revTPSS run on orthorhombic Ti2BN (space group Pmmm, No. 47) finished: ΔE_f = -1.40 eV/atom
r²SCAN run on hexagonal tungsten iridium carbide W3IrC2 (space group P-6m2, No. 187) finished: modulus of elasticity in shear = 234 GPa, Young's modulus of elasticity = 581 GPa
RPBE run on Ag2CdSiSe2S2 (space group C2), (100) surface finished: ΔE_H (RPBE) = 1.48 eV
r²SCAN+rVV10 run on rhombohedral CdSiTe3 (space group R-3, No. 148) finished: magnetic moment per atom = 0.00 μ_B/atom
r²SCAN run on monoclinic lithium nickel gallium oxide LiNi8Ga3O16 (space group Pm, No. 6) finished: density = 5.83 g/cm^3, signed distance to the hull of all other phases (positive above) = 21 meV atom⁻¹, E_coh per atom = 4.75 eV/atom, density of states at the Fermi level = 0.14 per eV per atom
r²SCAN run on Li2CoN (space group C2/m) finished: modulus of elasticity in shear = 34 GPa, Young's modulus of elasticity = 87 GPa
r²SCAN+rVV10 run on orthorhombic Ba2AsF(1 1 0) surface (space group Pca21, No. 29) finished: CBM depth below vacuum (semi-local functional) = 1.76 eV, VBM depth below vacuum (semi-local functional) = 3.21 eV
HSE06 run on PbWO4 (space group P21/m) finished: calculated electronic band gap = 5.12 eV [measured: PbWO4 (I41/a): optical gap 4.3 eV (exciton peak from polarized reflectivity)]
r²SCAN+U run on wurtzite MnO (space group P63mc) finished: max. atomic moment = 4.01 μB, μ_0M = 0.00 T, min(E_non-FM) − E_FM = -139 meV per magnetic atom [measured: MnO (Fm-3m): ordered moment 5 μB (for Mn, neutron diffraction)]
r²SCAN+rVV10 run on monoclinic chromium manganese silicide CrMnSi2(1 0 -2) surface (space group P21, No. 4) finished: surface formation energy = 2.30 J/m2
r²SCAN+rVV10 run on FrAt (space group Pm-3m) finished: volume = 52.2 Å³ per atom
HSE06+D3 run on Mg4CdTe5 (space group I4/m) finished: calculated minimum vertical gap between the valence and conduction bands = 0.87 eV, calculated E_g^SOC = 0.39 eV, density = 5.63 g/cm^3, signed distance to the hull of all other phases (positive above) = 42 meV atom⁻¹
r²SCAN+rVV10 run on monoclinic In3Al3SiS8 (space group C2, No. 5) finished: modulus of elasticity in shear = 21 GPa, Young's modulus of elasticity = 53 GPa
r²SCAN run on Tl2SrO4 (space group Pnma) finished: K_0 = 117 GPa
r²SCAN run on trigonal titanium niobium vanadium sulfide Ti6NbV7S26(0001) surface (space group P-3, No. 147) finished: surface formation energy = 0.22 J/m2
r²SCAN run on triclinic AlTcSi23O47 (space group P1, No. 1) finished: density = 2.73 g/cm^3, E_coh per atom = 6.38 eV/atom
r²SCAN run on rhombohedral CsBe2ScAl6V2O18 (space group R-3m, No. 166) finished: K_0 = 59 GPa
r²SCAN run on hexagonal lithium vanadium molybdenum sulfide LiVMo2S6 (space group P63/mcm, No. 193) finished: modulus of elasticity in shear = 36 GPa, Young's modulus of elasticity = 89 GPa
r²SCAN run on rhombohedral Sr2MgCdAs2Se (space group R3m, No. 160), neutral Se vacancy finished: change in net spin moment caused by a single vacancy = 0.00 μB
r²SCAN+rVV10 run on tetragonal Zn2AsBr(1 1 0) surface (space group I-42d, No. 122) finished: surface formation energy = 0.48 J/m2
r²SCAN run on monoclinic yttrium iridium oxide Y2IrO6 (space group P21/c, No. 14) finished: max. atomic moment = 1.13 μB, μ_0M = 0.00 T, min(E_non-FM) − E_FM = -30 meV per magnetic atom
r²SCAN run on cubic intermetallic Sc3WRu4 (space group Im-3m, No. 229) finished: magnetic moment per atom = 0.00 μ_B/atom
r²SCAN+rVV10 run on orthorhombic scandium zirconium nitride Sc5ZrN4 (space group F222, No. 22) finished: magnetic moment per atom = 0.00 μ_B/atom
r²SCAN+rVV10 run on orthorhombic Sr5Ge2Te2 (space group Cmce, No. 64), neutral Te vacancy, under tellurium-rich conditions finished: formation energy = 4.56 eV